Calculations on GaAlN₂ [Pmn2₁] with r2SCAN yield a unit-cell parameter a of 3.145 Å, a b-axis length of 5.449 Å, a c-axis lattice parameter of 5.090 Å, a volumetric mass density of 4.748 g cm⁻³, a mean nearest-neighbour (NN) spacing of 1.899 Å and a min. Ga–1NN distance of 1.939 Å.

Calculations on CsRbLiInH₆ [P3m1] ((0001) plane strained biaxially by -1.6%) with r2SCAN yield a strain perpendicular to the (0001) plane of 0.080 %.

With SCAN+rVV10, we obtain for Nb₈Ir [I4/mmm] an average DOS within approximately ±0.2 eV of the Fermi level of 0.817 states/eV per atom.

With HISS, we obtain for MnPdNi₄ [F4̄3m] (remark: doubtful) an atomic volume of 12.5 Å³/atom.

With HSE06, we obtain for La₂NiP₂ [I4/mmm] ((100) plane strained biaxially by +3%) a calculated VBM–CBM gap of 0.00 eV.

Calculations on CoNi3Al8 [Pm-3m] with HSE06 yield an average DOS within approximately ±0.4 eV of the Fermi level of 0.399 states/eV per atom, a G_Hill of 49.18 GPa, a VRH-averaged elastic modulus E of 130.0 GPa, a VRH Poisson's ratio of 0.322, a polycrystalline longitudinal sound velocity of 6.676 km s⁻¹ and a transverse wave speed cT in a polycrystalline solid of 3.422 km s⁻¹.

Calculations on NiAu₂Zn₃ [P4/mmm] with r2SCAN+SOC yield an average DOS within approximately ±0.2 eV of the Fermi level of 0.335 states/eV per atom.

Calculations on ZrTe₂S₆ [C2/m] with HSE06+D3(BJ) yield a calculated smallest valence-to-conduction band gap at the same k-point of 1.355 eV.

Calculations on Zr₄NiPd [I422] with MACE-MPA-0 (machine-learned potential) yield an elastic stiffness constant C44 of 31.87 GPa, a VRH Poisson's ratio of 0.390, a polycrystalline longitudinal sound velocity of 4.527 km s⁻¹, a transverse wave speed cT in a polycrystalline solid of 1.925 km s⁻¹ and a θD from elastic constants of 240.1 K.

Calculations on rock-salt NaBr [Fm-3m] (-1% uniaxial strain along [110]) with PET-OMAD-S+D3(BJ) (machine-learned potential) yield an atomic volume of 24.4 Å³/atom. Experiment gives unstrained NaBr (Fm-3m) a volume of 26.65 Å³/atom (305 K, diffraction).

With r2SCAN, we obtain for L11 PdAg [R-3m] an atomic volume of 15.9 Å³/atom.

Calculations on Ru₂Ga₂Ge [P3̄m1] with PBEsol yield an average DOS within approximately ±0.2 eV of the Fermi level of 0.509 states/eV per atom, a G_Hill of 56.46 GPa, a VRH-averaged elastic modulus E of 152.7 GPa, an elastic stiffness constant C11 of 263.8 GPa, an elastic stiffness constant C12 of 136.7 GPa and an elastic stiffness constant C13 of 109.9 GPa.